| Crystal | Space group | expt. | Method | Remark | Result |
|---|---|---|---|---|---|
| C₈H₆ClN₃O | P1̄ | - | r2SCAN+rVV10 | - | bandgap pressure coefficient α_P -107 meV/GPa; calculated V(dE_g/dV) 1.45 eV; calculated volume deformation potential of the minimum direct band gap 1.34 eV; incompressibility K 13.6 GPa |
| tin thiohypodiphosphate | R3̄ | - | r2SCAN+rVV10 | - | bandgap pressure coefficient α_P -70.4 meV/GPa; calculated V(dE_g/dV) 1.44 eV; calculated volume deformation potential of the minimum direct band gap 3.35 eV; incompressibility K 20.5 GPa |
| C₁₈H₃₂N₈O₂ | P1̄ | - | r2SCAN+rVV10 | - | bandgap pressure coefficient α_P -40.4 meV/GPa; calculated V(dE_g/dV) 0.54 eV; calculated volume deformation potential of the minimum direct band gap 0.52 eV; incompressibility K 13.4 GPa |
| MgIBr | C2/m | - | r2SCAN+rVV10 | - | bandgap pressure coefficient α_P 109 meV/GPa; calculated V(dE_g/dV) -1.83 eV; calculated volume deformation potential of the minimum direct band gap -1.97 eV; incompressibility K 16.9 GPa |
| MnSb₂O₆Se | C2/c | - | r2SCAN+U | - | bandgap pressure coefficient α_P -35.2 meV/GPa; calculated V(dE_g/dV) 1.17 eV; calculated volume deformation potential of the minimum direct band gap 1.08 eV; volume scaling exponent of the magnetic moment 0.03; incompressibility K 33.3 GPa |
| LaZr₉O₂₀ | P1 | - | r2SCAN | - | bandgap pressure coefficient α_P -1.3 meV/GPa; calculated V(dE_g/dV) 0.25 eV; incompressibility K 197 GPa |
| SrCoF6 | R-3 | - | r2SCAN+U | - | bandgap pressure coefficient α_P -42.8 meV/GPa; calculated V(dE_g/dV) 1.05 eV; calculated volume deformation potential of the minimum direct band gap 0.65 eV; volume scaling exponent of the magnetic moment 0.13; incompressibility K 24.6 GPa |
| Cu₂CdSiTeSe₃ | Cm | - | r2SCAN | - | bandgap pressure coefficient α_P 57.7 meV/GPa; calculated V(dE_g/dV) -3.63 eV; calculated volume deformation potential of the minimum direct band gap -3.63 eV; incompressibility K 62.9 GPa |
| LiGdPtSn | F4̄3m | - | r2SCAN | - | bandgap pressure coefficient α_P 26.3 meV/GPa; calculated V(dE_g/dV) -2.62 eV; calculated volume deformation potential of the minimum direct band gap -2.05 eV; volume scaling exponent of the magnetic moment 0.04; incompressibility K 99.7 GPa |
| GeBr₂F₁₀ | P2₁/c | - | r2SCAN+rVV10 | - | bandgap pressure coefficient α_P -11.9 meV/GPa; calculated V(dE_g/dV) 0.24 eV; calculated volume deformation potential of the minimum direct band gap 0.18 eV; incompressibility K 20.4 GPa |
| Mg2VN3 | Cmc21 | - | r2SCAN | - | bandgap pressure coefficient α_P -0.9 meV/GPa; calculated V(dE_g/dV) 0.12 eV; calculated volume deformation potential of the minimum direct band gap -1.12 eV; incompressibility K 129 GPa |
| tristrontium tungstate | C2/m | - | r2SCAN | - | bandgap pressure coefficient α_P 12.7 meV/GPa; calculated V(dE_g/dV) -1.44 eV; calculated volume deformation potential of the minimum direct band gap -2.53 eV; incompressibility K 114 GPa |
| Tl₂CoF₄ | C2/m | - | r2SCAN+U | - | bandgap pressure coefficient α_P 5.3 meV/GPa; calculated V(dE_g/dV) -0.22 eV; calculated volume deformation potential of the minimum direct band gap -0.40 eV; volume scaling exponent of the magnetic moment 0.02; incompressibility K 42.0 GPa |
| AgScTe2 | R3m | - | r2SCAN+rVV10 | - | bandgap pressure coefficient α_P -72.2 meV/GPa; calculated V(dE_g/dV) 3.80 eV; calculated volume deformation potential of the minimum direct band gap 1.64 eV; incompressibility K 52.6 GPa |
| Y₂CoF₈ | C2/m | - | r2SCAN+U | - | bandgap pressure coefficient α_P -15.3 meV/GPa; calculated V(dE_g/dV) 1.31 eV; calculated volume deformation potential of the minimum direct band gap 1.19 eV; volume scaling exponent of the magnetic moment -0.01; incompressibility K 85.7 GPa |
| Na₄IrO₄ | I4/m | - | r2SCAN | - | bandgap pressure coefficient α_P -17.7 meV/GPa; calculated V(dE_g/dV) 0.92 eV; calculated volume deformation potential of the minimum direct band gap 0.97 eV; volume scaling exponent of the magnetic moment 0.08; incompressibility K 52.2 GPa |
| NaAuS₄O₁₄ | P2₁/c | - | r2SCAN | - | bandgap pressure coefficient α_P -25.6 meV/GPa; calculated V(dE_g/dV) 0.40 eV; calculated volume deformation potential of the minimum direct band gap 0.40 eV; incompressibility K 15.6 GPa |
| sodium dimolybdate | Cmce | - | r2SCAN | - | bandgap pressure coefficient α_P 5.8 meV/GPa; calculated V(dE_g/dV) -0.27 eV; calculated volume deformation potential of the minimum direct band gap -0.26 eV; incompressibility K 46.5 GPa |
| C₆H₄CrErNO₆ | P2₁2₁2₁ | - | r2SCAN+rVV10 | 4f levels left out | bandgap pressure coefficient α_P -36.3 meV/GPa; calculated V(dE_g/dV) 1.76 eV; calculated volume deformation potential of the minimum direct band gap 1.09 eV; incompressibility K 48.6 GPa |
| C12H24AgI3S6 | C2/m | - | r2SCAN+rVV10 | - | bandgap pressure coefficient α_P -11.2 meV/GPa; calculated V(dE_g/dV) 0.13 eV; calculated volume deformation potential of the minimum direct band gap 0.06 eV; incompressibility K 11.9 GPa |
| Cd₂P₃I | C2/c | - | r2SCAN | - | bandgap pressure coefficient α_P 20.6 meV/GPa; calculated V(dE_g/dV) -1.05 eV; calculated volume deformation potential of the minimum direct band gap -1.19 eV; incompressibility K 51.2 GPa |
| C9H13NOS2 | P21/m | - | r2SCAN+rVV10 | - | bandgap pressure coefficient α_P -41.2 meV/GPa; calculated V(dE_g/dV) 0.47 eV; calculated volume deformation potential of the minimum direct band gap -0.26 eV; incompressibility K 11.5 GPa |
| Ba₇Mn(BO₃)₆ | R3̄ | - | r2SCAN+U | - | bandgap pressure coefficient α_P 52.7 meV/GPa; calculated V(dE_g/dV) -3.67 eV; calculated volume deformation potential of the minimum direct band gap -3.70 eV; volume scaling exponent of the magnetic moment 0.56; incompressibility K 69.6 GPa |
| MgMn5FeO12 | P1 | - | r2SCAN+U+rVV10 | - | bandgap pressure coefficient α_P -11.0 meV/GPa; calculated V(dE_g/dV) 0.73 eV; volume scaling exponent of the magnetic moment 0.14; incompressibility K 65.8 GPa |
| Na₃PaS₄ | Cmmm | - | r2SCAN | - | bandgap pressure coefficient α_P 7.0 meV/GPa; calculated V(dE_g/dV) -0.26 eV; calculated volume deformation potential of the minimum direct band gap -0.66 eV; incompressibility K 37.5 GPa |
| TlFeC₃O₄N | P2₁3 | - | r2SCAN | - | bandgap pressure coefficient α_P -78.2 meV/GPa; calculated V(dE_g/dV) 0.93 eV; calculated volume deformation potential of the minimum direct band gap 0.87 eV; incompressibility K 11.9 GPa |
| LaPd₂F₁₁ | I4/mcm | - | r2SCAN | - | bandgap pressure coefficient α_P 6.8 meV/GPa; calculated V(dE_g/dV) -0.52 eV; calculated volume deformation potential of the minimum direct band gap -0.71 eV; incompressibility K 76.5 GPa |
| TeSe₂ | C2 | - | r2SCAN+rVV10 | - | bandgap pressure coefficient α_P -202 meV/GPa; calculated V(dE_g/dV) 3.47 eV; calculated volume deformation potential of the minimum direct band gap 4.13 eV; incompressibility K 17.2 GPa |
| quadruple perovskite PrCu₃Fe₄O₁₂ | - | - | r2SCAN+U | 4f levels left out; 4f moments left out | bandgap pressure coefficient α_P -3.9 meV/GPa; calculated V(dE_g/dV) 0.82 eV; calculated volume deformation potential of the minimum direct band gap 1.05 eV; volume scaling exponent of the magnetic moment 0.13; incompressibility K 208 GPa |
| strontium ferrate(IV) | C222₁ | SrFeO3 (Pm-3m): bulk modulus = 146 GPa | r2SCAN+U | - | bandgap pressure coefficient α_P -35.1 meV/GPa; calculated V(dE_g/dV) 4.11 eV; calculated volume deformation potential of the minimum direct band gap 3.81 eV; volume scaling exponent of the magnetic moment 0.28; incompressibility K 117 GPa |
| huntite-type yttrium chromium borate | - | - | r2SCAN+U | - | bandgap pressure coefficient α_P 21.7 meV/GPa; calculated V(dE_g/dV) -4.02 eV; calculated volume deformation potential of the minimum direct band gap -4.49 eV; volume scaling exponent of the magnetic moment 0.15; incompressibility K 185 GPa |
| Sr2GdRuO6 | P21/c | - | r2SCAN | - | bandgap pressure coefficient α_P -6.7 meV/GPa; calculated V(dE_g/dV) 0.98 eV; calculated volume deformation potential of the minimum direct band gap 0.98 eV; volume scaling exponent of the magnetic moment 0.07; incompressibility K 146 GPa |